Calculated properties

Task: estimate the HSE06 result for cubic AlNbO₄ (space group No. 216) (remark: doubtful: it includes the strain energy of another functional's geometry).
Answer: formation energy -3.0 eV/atom

Task: estimate the HISS result for hexagonal YPd₂Al₃ (space group No. 191) (ε_biax = +3% in the (101̄0) plane).
Answer: lowest optical phonon at the zone centre (negative if imaginary) 117.8 cm⁻¹

Task: estimate the PBEsol result for Li6Ag2B (space group Fm-3m).
Answer: formation energy 0.2 eV/atom

Q: What does HSE06 give for trigonal MgZrTeO₆ (space group No. 149)?
A: The calculated smallest direct gap is 4.354 eV.

Q: What does r2SCAN+D3(BJ) give for β-SeO₂ (space group No. 26)?
A: The lowest optical phonon at the zone centre (negative if imaginary) is 45.86 cm⁻¹.

Task: estimate the HSE06 result for tetragonal YGaAl₂ (space group No. 123).
Answer: elastic constant C33 143.9 GPa, elastic constant C44 57.67 GPa, Poisson's ratio (Hill average) 0.195, longitudinal speed of sound in a polycrystal 5.755 km/s, transverse speed of sound in a polycrystal 3.542 km/s and elastic Debye temperature 435.7 K

Q: What does PBEsol give for orthorhombic Ti₂WSi₆ (space group No. 21)?
A: The volume is 14 Å³/atom.

Q: What does r2SCAN+rVV10 give for triclinic YLu₃S₈ (space group No. 1)?
A: The volume is 22 Å³/atom.

Q: What does HSE06+D3 give for cubic Kr (space group No. 223)?
A: The calculated smallest direct gap is 8.453 eV.
In the lab, Kr (solid, Fm-3m) shows a band gap of 11.7 eV.

Q: What does MACE-MPA-0 (machine-learned potential) give for tetragonal Cu₄Zn₂Al (space group No. 139)?
A: The lowest optical phonon at the zone centre (negative if imaginary) is 49.56 cm⁻¹.

Q: What does LDA give for orthorhombic Ca₂CdSe₃ (space group No. 71)?
A: The volume is 25 Å³/atom.

Q: What does MACE-MPA-0 (machine-learned potential) give for cubic RbSrMg₄ (space group No. 216)?
A: The shear modulus (Hill average) is 11.26 GPa, the Young's modulus (Hill average) is 28.38 GPa, the elastic constant C11 is 34.21 GPa, the elastic constant C12 is 12.42 GPa, the elastic constant C44 is 11.52 GPa and the Poisson's ratio (Hill average) is 0.260.

Q: What does PBEsol give for monoclinic PbSnSSe (space group No. 10) (ε_biax = +1.6% in the (010) plane) (remark: without LO-TO splitting)?
A: The highest zone-center phonon frequency is 202 cm-1.

Task: estimate the HSE06 result for rhombohedral ordered In₀.₂₅Ga₀.₇₅N (space group No. 160) (under +0.75% shear between [11̄00] and [112̄0]).
Answer: mean distance to the nearest neighbour 1.959 Å, shortest distance from In to its first shell of neighbours 2.077 Å and longest distance from In to its first shell of neighbours 2.162 Å

Q: What does PBEsol give for trigonal Ga₃P₂As (space group No. 156) (ε_biax = -2.25% in the (0001) plane)?
A: The lattice constant a is 3.808 Å, the lattice constant c is 9.646 Å, the density is 4.743 g/cm³, the mean distance to the nearest neighbour is 2.347 Å, the shortest distance from As to its first shell of neighbours is 2.381 Å and the longest distance from As to its first shell of neighbours is 2.439 Å.

Task: estimate the M05 result for rhombohedral ordered ZnS₀.₂Se₀.₄Te₀.₄ (space group No. 160).
Answer: calculated band gap 2.3 eV

Task: estimate the HSE06 result for Fe2CoGe (space group P4/mmm) (remark: doubtful; without LO-TO splitting).
Answer: highest zone-center phonon frequency 276 cm-1

Q: What does LDA give for VO₂(R)?
A: The density of states within about 0.2 eV of the Fermi level is 0.661 states/eV per atom, the spin polarisation near the Fermi level is 51.40 % and the largest spin moment on one atom is 0.793 μB.

Q: What does PBEsol give for monoclinic ordered Zn₀.₂₅Cd₀.₅Hg₀.₂₅S₀.₇₅Se₀.₂₅ (space group No. 6)?
A: The bulk modulus is 61 GPa.

Task: estimate the r2SCAN+rVV10 result for orthorhombic YNi₄Sn (space group No. 65).
Answer: calculated band gap 0.0 eV

Task: estimate the optB88-vdW result for orthorhombic ordered In₀.₇₅Al₀.₂₅P₀.₇₅Sb₀.₂₅ (space group No. 25).
Answer: lowest optical phonon at the zone centre (negative if imaginary) 56.91 cm⁻¹

Task: estimate the r2SCAN result for InGa3As4 (space group Pmm2) (+1% biaxial strain in the (010) plane, other dimensions held).
Answer: lowest optical phonon at the zone centre (negative if imaginary) 59.62 cm⁻¹

Task: estimate the HSE06 result for tetragonal Cs₂Na₂OAt₂ (space group No. 139).
Answer: formation energy -1.4 eV/atom

Task: estimate the HSE06 result for ZnGa2GeN4 (space group I-42m).
Answer: calculated smallest direct gap 3.028 eV
As measured, ZnGa2GeN4 (alloy, P63mc) has a band gap of 3.02 eV.

Q: What does r2SCAN give for α-SnS (space group Pnma) (at 4.5 GPa) (remark: without LO-TO splitting)?
A: The highest zone-center phonon frequency is 299 cm-1.

Q: What does AM05 give for rhombohedral CoPt₂Al₄ (space group No. 166) (ε_biax = +2.4% in the (0001) plane)?
A: The density of states within about 0.2 eV of the Fermi level is 0.203 states/eV per atom, the energy relative to the unstrained cell is 16.47 meV/atom and the mean in-plane stress, positive in tension is 7.452 GPa.

Q: What does PBEsol give for monoclinic ordered Al₀.₄In₀.₂Ga₀.₄As (space group No. 8) (ε_biax = -2.4% in the (010) plane)?
A: The volume is 23 Å³/atom.

Q: What does HISS give for cubic ScMnRhPt (space group No. 216)?
A: The lowest optical phonon at the zone centre (negative if imaginary) is 149.3 cm⁻¹.

Q: What does PBEsol give for LiCa4P3N6 (space group Im-3m) (remark: without LO-TO splitting)?
A: The highest zone-center phonon frequency is 1160 cm-1.

Task: estimate the LDA result for orthorhombic GeS (space group Pnma) (-1.6% uniaxial strain along [001]) (remark: doubtful: it relaxed to a cell whose proportions differ from the given one's by over 8%; without LO-TO splitting).
Answer: highest zone-center phonon frequency 312 cm-1

Q: What does HSE06 give for trigonal ordered Cd₀.₂₅Zn₀.₇₅S₀.₇₅Te₀.₂₅ (space group No. 156) (uniaxially strained by +0.75% along [11̄00])?
A: The lowest optical phonon at the zone centre (negative if imaginary) is 40.52 cm⁻¹.

Task: estimate the LDA result for orthorhombic LaCuO₂ (space group No. 51).
Answer: volume 15 Å³/atom
In the lab, LaCuO2 (R-3m) shows a volume of 18.10 Å³/atom (diffraction).